According to MACE-MPA-0 (machine-learned potential), HfZrB (space group #10) (-1.6% biaxial strain in the (001) plane) has an E(ε) − E(0) of 7.946 meV/atom and a mean in-plane stress σ∥ (positive = tensile) of -4.870 GPa.
According to PBEsol, Hf4RhCu (space group Cmmm) (remark: doubtful: two programs disagree under PBEsol) has a refractive index at a wavelength of 589 nm of 3.473 and a k at 193 nm of 2.353.
At the PBEsol level, VMnPd6 (space group #123) (at 10 GPa) shows a compression modulus of 250 GPa.
At the r²SCAN level, Fe7Rh3PdNi3 (space group #99) (remark: doubtful: it relaxed to a cell whose proportions differ from the given one's by over 8%) shows a cell volume per atom of 12.7 A^3/atom.
At the HSE06 level, In2Al4As5Sb (space group #156) (remark: doubtful: it includes the strain energy of another functional's geometry) shows a ΔEf of -0.47 eV atom⁻¹.
At the MACE-MPA-0 (machine-learned potential) level, Pd6Co (space group C2/m) shows a shear modulus (VRH average) of 55.97 GPa, a VRH Young's modulus of 150.1 GPa, a Poisson's ratio (Voigt–Reuss–Hill average) of 0.341, a longitudinal acoustic velocity (polycrystalline average) of 4.574 km/s, a shear sound speed (polycrystalline) of 2.247 km/s and a Debye temperature (elastic) of 305.1 K.
At the LDA (VWN) level, TaNbSSe3 (space group P-3m1) (at 8 GPa) shows a density of states within about 0.4 eV of the Fermi energy of 0.679 states/eV per atom.
At the HSE06 level, lithium hexafluoroantimonate (space group #225) shows a calculated smallest direct gap of 6.898 eV.
According to HSE06, YAuSi (space group #194) has a C33 of 116.5 GPa, a C44 of 51.54 GPa, a Poisson's ratio (Voigt–Reuss–Hill average) of 0.271, a longitudinal acoustic velocity (polycrystalline average) of 4.626 km/s, a shear sound speed (polycrystalline) of 2.595 km/s and a Debye temperature (elastic) of 313.5 K.
According to r2SCAN-L, Pt5CuP (space group P4/mmm) (+1.5% biaxial strain in the (001) plane) has a density of states within about 0.2 eV of the Fermi energy of 0.805 states/eV per atom.
At the HSE06 level, PbCdSn2S4 (space group Imma) shows a calculated electronic band gap of 0.00 eV.
At the BLYP+D3 level, Rb2CdPbTe4 (space group #121) shows a cell volume per atom of 38.6 A^3/atom.
At the SevenNet-l3i5 (machine-learned potential) level, Ti7Nb6 (space group R-3m) (remark: without LO-TO splitting) shows a maximum zone-center phonon frequency (no LO-TO splitting) of 241 cm^-1.
At the r²SCAN level, Pb2SeS (space group #123) (-0.75% biaxial strain in the (001) plane) shows a cell volume per atom of 27.7 A^3/atom.
At the PET-OMAD-S (machine-learned potential) level, La4Ga3 (space group #148) (remark: without LO-TO splitting) shows a maximum zone-center phonon frequency (no LO-TO splitting) of 151 cm^-1.
At the LDA level, beta-mercury sulfide (space group #216) (-2.4% uniaxial strain along [111]) shows a cell volume per atom of 24.1 A^3/atom. Experiment gives unstrained HgS (F-43m) a volume of 25.05 Å³/atom (diffraction).